Calculated properties

DFT (PBE) predicts that Ag<sub>3</sub>Cu<sub>3</sub>Al<sub>2</sub> in Pm (with the lattice vectors of Ag<sub>3</sub>Cu<sub>3</sub>Sn<sub>2</sub>) has a density of states N(E) averaged over approximately E<sub>F</sub> ± 0.2 eV of 0.336 states/eV per atom.
MACE-MPA-0 (machine-learned potential) gives CaZrO<sub>2</sub>S in P4/mmm a frequency of the lowest Γ-point optical mode (negative values denote imaginary frequencies) of -231.4 1/cm.
r2SCAN meta-GGA gives Cs4WSeO6 in P3 (remark: doubtful: it includes the strain energy of another functional's geometry) an E<sub>f</sub> of -1.77 eV/atom.
SevenNet-l3i5 (machine-learned potential) predicts that Cd<sub>2</sub>Mg<sub>2</sub>S<sub>3</sub>Se in Cm has a bulk modulus K of 50 GPa.
DFT (PBEsol) gives Na2TeO in P31m (remark: doubtful: the gap is so narrow that the bands may be crossed or inverted) a calculated electronic band gap of 0.06 eV.
r2SCAN+D3(BJ) predicts that Ga<sub>2</sub>TeSe in R3m (biaxial ε<sub>∥</sub> = -1.5%, (0001) plane) has a volume per atom of 26.9 Å³/atom.
PBE0@PBE gives low quartz (silicon dioxide) a calculated smallest direct gap of 8.745 eV. When SiO2 (P42/mnm) is measured, the optical gap is 8.75 eV (single crystal, 290 K, optical absorption threshold).
PET-OMat-S (machine-learned potential) gives TaNbAl<sub>6</sub> in P4/mmm an E<sub>f</sub> of -0.21 eV/atom.
r2SCAN meta-GGA gives BiRuO<sub>3</sub> in Pm-3m a calculated electronic band gap of 0.00 eV.
HSE06 hybrid DFT predicts that titania in P4<sub>2</sub>/mnm (with the lattice vectors of SnO<sub>2</sub>) has a calculated smallest direct gap of 2.992 eV. Experimentally, unstrained TiO2 (rutile, P42/mnm) has a smallest direct gap of 3.2 eV.
DFT (PBEsol) predicts that CaCNP in R3m has a D<sub>calc</sub> of 2.084 g/cm^3, an average nearest-neighbour interatomic distance of 1.657 Å, an a of 4.048 Å, a c lattice constant of 16.35 Å and an average P-site bond length (first coordination sphere) of 1.645 Å.
optB88-vdW+U gives MnCoC<sub>2</sub>O<sub>6</sub> in R-3 a maximum local spin moment of 4.591 μ_B.
DFT (PBEsol) predicts that Ge2SiN4 in Cc (-1.2% biaxial strain in the (001) plane) has an a of 6.648 Å, a lattice constant b of 9.335 Å, a c lattice constant of 5.793 Å, a D<sub>calc</sub> of 5.169 g/cm^3, an average nearest-neighbour interatomic distance of 1.774 Å and a min. Ge–1NN distance of 1.813 Å.
PET-MAD-S 1.6 (machine-learned potential) predicts that fluorite cadmium(II) fluoride (3 GPa) has a volume per atom of 12.7 Å³/atom. In the lab, CdF2 (Fm-3m) at ambient pressure shows a volume of 13.03 Å³/atom (diffraction).
DFT (PBEsol) gives Y<sub>2</sub>Mn<sub>2</sub>O<sub>7</sub> in Fd-3m (ferromagnetic) a net spin moment of 0.55 μB/atom. As measured, Y2Mn2O7 (Fd-3m) has a saturation moment per atom of 0.4818 μB (powder, 5 K, magnetization versus field).
PET-OMat-S (machine-learned potential) gives Ru<sub>2</sub>NiSi<sub>6</sub> in I4/mmm a volume per atom of 14.6 Å³/atom.
DFT-LDA predicts that Ca3P2 in P-3m1 (-1% uniaxial strain along [11-20]) has a volume per atom of 24.2 Å³/atom.
DFT (PBE) gives BiNbSe4 in P-6m2 (-1.2% biaxial strain in the (0001) plane) a density of states N(E) averaged over approximately E<sub>F</sub> ± 0.2 eV of 0.830 states/eV per atom.
r2SCAN meta-GGA predicts that HgAl2Te4 in I-4 has a D<sub>calc</sub> of 5.505 g/cm^3, an average nearest-neighbour interatomic distance of 2.668 Å, an a of 6.230 Å, a c lattice constant of 11.89 Å and an avg. NN distance at the Al site (4 neighbors) of 2.638 Å. As measured, it has a density of 5.81 g/cm³ (defect chalcopyrite, structure assignment marked uncertain) and a = 6.004, c = 12.11 Å (defect chalcopyrite, 298 K, structure assignment marked uncertain).
GFN1-xTB (tight binding) predicts that GaB<sub>3</sub>N<sub>3</sub>P in P3m1 (remark: doubtful: it relaxed to a cell whose proportions differ from the given one's by over 8%; without LO-TO splitting) has a highest-frequency Γ mode without LO–TO splitting of 799 1/cm.
DFT-LDA gives Ba<sub>2</sub>BiNbO<sub>6</sub> in P4/mmm (6 GPa) (remark: doubtful) a density of states N(E) averaged over approximately E<sub>F</sub> ± 0.2 eV of 0.132 states/eV per atom.
DFT (PBEsol) gives FePt<sub>2</sub>Ni in Cmmm a net spin moment of 0.00 μB/atom.
WC predicts that Pd5NiTe6 in P-3m1 (-2.25% uniaxial strain along [0001], other dimensions held) has a density of states N(E) averaged over approximately E<sub>F</sub> ± 0.4 eV of 0.571 states/eV per atom.
HSE06@PBE predicts that BaPbZr2O6 in Amm2 (+2.4% biaxial strain in the (001) plane, other dimensions held) has a calculated electronic band gap of 4.80 eV.
DFT (PBE) gives wurtzite indium(III) phosphide in P6<sub>3</sub>mc a bulk modulus K of 60 GPa. Measurements on InP (F-43m) find a bulk modulus of 71.1 GPa.
SevenNet-0+D3(BJ) (machine-learned potential) predicts that ferroelectric LN has an E<sub>f</sub> of -2.55 eV/atom. Experimentally, LiNbO3 (R3c) has a formation enthalpy of -1342 kJ/mol (rhombohedral, powder, 298 K, oxide melt solution calorimetry with thermochemical cycle).
DFT (PBEsol) gives InAl<sub>2</sub>As<sub>2</sub>Sb in P3m1 (remark: doubtful: the gap is so narrow that the bands may be inverted) a m<sub>e</sub>* of 0.04 mₑ.
DFT (PBEsol) gives Zn<sub>2</sub>SSe in P-4m2 a static dielectric constant κ of 9.7.
r2SCAN meta-GGA predicts that alpha-silver orthovanadate (biaxial ε<sub>∥</sub> = -1.5%, (001) plane) has an a of 9.931 Å, a lattice constant b of 4.910 Å, a c lattice constant of 10.35 Å, a D<sub>calc</sub> of 6.385 g/cm^3, an average nearest-neighbour interatomic distance of 1.908 Å and a min. Ag–1NN distance of 2.160 Å. In the lab, Ag3VO4 (C2/c) shows a = 10.176, b = 4.978, c = 10.214 Å (single crystal, 100 K, single-crystal X-ray diffraction, on the paper's own axes).
GW (G0W0@PBE) gives ordered WS0.5Se0.5Te in P3m1 (at 2 GPa) a calculated electronic band gap of 0.91 eV.
DFT (PBE) gives Ga<sub>2</sub>B<sub>3</sub>P<sub>5</sub> in Imm2 (uniaxially strained by +2.4% along [001], zero transverse strain) (remark: doubtful: the gap is so narrow that the bands may be inverted) a direction-averaged hole mass m<sub>h</sub> (harmonic mean) of 0.307 mₑ.
DFT (PBEsol) predicts that Ni6GaSn in P-6m2 (+3.6% biaxial strain in the (0001) plane) (remark: doubtful) has a density of states N(E) averaged over approximately E<sub>F</sub> ± 0.2 eV of 0.785 states/eV per atom.